Within GGA-PBEsol, ScGaN2 in Pmc21 (constrained to the ScAlN2 lattice) is found to have a theoretical band gap of 1.55 eV.
LuSbSe in I4/mmm (constrained to the ScSbSe lattice) was studied in r2SCAN-L, where its theoretical band gap equals 0.00 eV.
KGaSSe in C2/m was studied in HSE, where its theoretical band gap equals 2.16 eV.
Measurements on Cu2InGaTe4 (alloy, I-42d) find a band gap of 1.27 eV (film, optical absorption). Within GW (G0W0@PBEsol), Cu2InGaTe4 in I-4 is found to have a theoretical band gap of 1.44 eV.
Within GGA-PBEsol, WAgPtNi in I-4m2 (constrained to the WRhPtNi lattice) is found to have a theoretical band gap of 0.00 eV.
Within HSE, Bi2In2S5O in P1 (-2.25% (010) biaxial strain, out-of-plane dimension fixed) is found to have a theoretical band gap of 2.00 eV.
Experimentally, LuVO4 (I41/amd) has a band gap of 3.76 eV (optical absorption). Within HSE, LuVO4 in P2/c is found to have a theoretical band gap of 3.32 eV.
SnSi3 in P3m1 (+1.5% (0001) biaxial strain, out-of-plane dimension fixed) was studied in mBJ, where its theoretical band gap equals 0.50 eV.
Within r2SCAN+D3(BJ), InGa3AlAs5 in R3m is found to have a theoretical band gap of 0.60 eV.
NaLiCo2O4 in R-3m (1 + 1 superlattice) was studied in HSE, where its theoretical band gap equals 4.15 eV.
InGa3P4 in Pm was studied in MVS, where its theoretical band gap equals 1.91 eV.
Within WC, CdGaAsSe in R3m (on the lattice of CdInAsSe) is found to have a theoretical band gap of 0.00 eV.
Within HISS, In2ZnZrN4 in Pm is found to have a theoretical band gap of 2.43 eV.
HfMoGe in Pnma was studied in AM05, where its theoretical band gap equals 0.00 eV.
LaPd4Zn in Cmmm (-4.5% (100) biaxial strain, out-of-plane dimension fixed) was studied in HISS, where its theoretical band gap equals 0.00 eV.
Experiment gives SnS (Pnma) a band gap of 1.08 eV (orthorhombic, single crystal, 300 K, indirect, optical absorption). α-SnS in Pnma was studied in LDA, where its theoretical band gap equals 0.94 eV.
InGaSTe in Pmn21 was studied in N12-SX, where its theoretical band gap equals 1.83 eV.
In3AlAs3P in Pmm2 was studied in HISS, where its theoretical band gap equals 1.52 eV.
Mg2ZrCu4Ge in P4/mmm was studied in HSE, where its theoretical band gap equals 0.00 eV.
Within HISS, MgPb2SSe2 in Cmc21 is found to have a theoretical band gap of 1.89 eV.
Na2InSbI6 in R3 was studied in DSH, where its theoretical band gap equals 2.10 eV.
Within HSE, RuCuAl in Cmcm is found to have a theoretical band gap of 0.00 eV.
HfZrSn in P4/nmm was studied in WC, where its theoretical band gap equals 0.00 eV.
Li2HgSiS3Te in Cm was studied in HSE, where its theoretical band gap equals 2.03 eV.
Within B3PW91, CsPSSe2 in Immm is found to have a theoretical band gap of 2.85 eV.
InGa4PAs4 in R3m (under biaxial strain of +1.5% in the (0001) plane) was studied in r²SCAN, where its theoretical band gap equals 0.47 eV.
La2GaCu3O6 in C2/m was studied in HSE, where its theoretical band gap equals 3.38 eV.
Within HSEsol, CSi3 in Pmmn is found to have a theoretical band gap of 0.00 eV.
V3PtS3Se5 in P3m1 (constrained to the Sn3PtS3Se5 lattice) was studied in vdW-DF2, where its theoretical band gap equals 0.00 eV.
Experimentally, unstrained La3InO (perovskite, Pm-3m) has a band gap of 0 eV (a metal, no gap). Within LDA, antiperovskite La3InO (uniaxially strained by +2.25% along [110], zero transverse strain) is found to have a theoretical band gap of 0.00 eV.
Cu2IrAg in Pmmm was studied in rSCAN, where its theoretical band gap equals 0.00 eV.
Sn2S3Se in P-1 was studied in HSE06+D3(BJ), where its theoretical band gap equals 1.44 eV.